Computed values

With r2SCAN meta-GGA, we obtain for trigonal MoRuIrO₆ in P3m1 ((0001)-plane biaxial strain: -0.5%) a volume of 10 A^3/atom.
Calculations on gamma-CuTi-type TiAg (+0.8% axial strain in the [110] direction) with DFT-LDA yield a calculated VBM–CBM gap of 0.0 eV.
Calculations on orthorhombic ordered In₀.₄Ga₀.₄Al₀.₂As in Imm2 with DFT (PBEsol) yield a shear modulus (VRH average) of 34.60 GPa, an isotropic Young's modulus in the Voigt–Reuss–Hill (VRH) scheme of 87.82 GPa, a Hill-averaged Poisson ratio of 0.269, a hardness (Vickers, empirical estimate) of 5.224 GPa, a polycrystalline longitudinal sound velocity of 4.606 km/s and a shear sound speed (polycrystalline) of 2.588 km/s.
Calculations on monoclinic CaSbO₂Cl in P2₁/m ((001)-plane biaxial strain: +1%) with PET-MAD-S 1.6 (machine-learned potential) yield an energy relative to the unstrained structure of 1.033 meV per atom and an average in-plane stress (σ_xx + σ_yy)/2 (tensile > 0) of 0.857 GPa.
Calculations on monoclinic YScSeS in Cm with HSE06 hybrid DFT yield a calculated VBM–CBM gap of 0.0 eV.
Calculations on Rb2KInI4 in P2/m with PET-OMat-S (machine-learned potential) yield a volume of 49 A^3/atom.
Calculations on monoclinic LaBiO₂Se in P2₁/m with DFT (PBEsol) yield a formation energy of -2.0 eV per atom.
With HSE06 hybrid DFT, we obtain for cubic TaRhPb in F-43m a calculated E_g^dir of 2.101 eV.
With HSE06 hybrid DFT, we obtain for rhombohedral ordered In₀.₆Al₀.₄As₀.₂Sb₀.₈ in R3m ((0001) biaxial strain, ε_∥ = -1.5%, ε_⊥ = 0) a calculated E_g^dir of 0.407 eV.
Calculations on CdI2-type SiS2 in P-3m1 with ωB97X yield a calculated VBM–CBM gap of 6.9 eV.
Calculations on hexagonal ordered ScTe₀.₅S₀.₅ in P6₃/mmc ((0001)-plane biaxial strain: -1.2%) with SCAN yield a density of electronic states g(E) within roughly 0.2 eV on either side of the Fermi level of 0.322 states/eV per atom, an energy relative to the unstrained structure of 2.597 meV per atom and an average in-plane stress (σ_xx + σ_yy)/2 (tensile > 0) of -1.347 GPa.
With optB88-vdW, we obtain for L12 TiPt₃ (remark: without LO-TO splitting) a maximum zone-center phonon frequency (no LO-TO splitting) of 165 cm^-1.
With r2SCAN meta-GGA, we obtain for rhombohedral SbInF₆ in R-3 (remark: doubtful) a volume of 16 A^3/atom.
Calculations on tetragonal ordered CdSn₀.₅Ge₀.₅P₂ in I-4 with r2SCAN meta-GGA yield a wavenumber of the lowest-lying optical phonon at the Brillouin zone centre (negative if imaginary) of 61.94 cm^-1.
With HSE06 hybrid DFT, we obtain for orthorhombic ordered In₀.₂₅Ga₀.₇₅N in Pmm2 a calculated E_g^dir of 2.045 eV. As measured, In0.25Ga0.75N (alloy, wurtzite, P63mc) has a band gap of 2.71 eV (film, spectroscopic ellipsometry).
Calculations on rhombohedral RbIrF₆ in R-3m with HSEsol yield a calculated VBM–CBM gap of 1.8 eV.
With r2SCAN+rVV10, we obtain for rhombohedral SnSe in R-3m (constrained to the GeSe lattice) a calculated VBM–CBM gap of 0.0 eV. As measured, unstrained SnSe (Pnma) has a band gap of 0.85 eV (300 K, infrared absorption edge).
With r2SCAN meta-GGA, we obtain for cubic La₄As in Pm-3m a formation energy of -0.5 eV per atom.
With r2SCAN meta-GGA, we obtain for rocksalt MgSe in Fm-3m (+2.4% axial strain in the [001] direction) a volume of 21 A^3/atom.
Calculations on tetragonal YVSe₄ in I4₁/a with PET-OMAD-S (machine-learned potential) (remark: without LO-TO splitting) yield a maximum zone-center phonon frequency (no LO-TO splitting) of 343 cm^-1.
Calculations on triclinic PdSe₂Br₆ in P-1 (at 4 gigapascals) with PET-MAD-S 1.6+D3(BJ) (machine-learned potential) (remark: without LO-TO splitting) yield a maximum zone-center phonon frequency (no LO-TO splitting) of 287 cm^-1.
Calculations on hexagonal YPdP in P6₃/mmc ((0001)-plane biaxial strain: +1%) with HSE06 hybrid DFT yield a calculated VBM–CBM gap of 0.0 eV.
With BEEF-vdW, we obtain for La2NiAg in P4/mmm a formation energy of -0.3 eV per atom.
Calculations on tetragonal Ag₂CaSnS₄ in I-42m with DFT (PBEsol) yield a shear modulus (VRH average) of 8.87 GPa, an isotropic Young's modulus in the Voigt–Reuss–Hill (VRH) scheme of 25.21 GPa, a second-order elastic constant C11 of 70.03 GPa, a second-order elastic constant C12 of 63.65 GPa and a second-order elastic constant C13 of 48.48 GPa.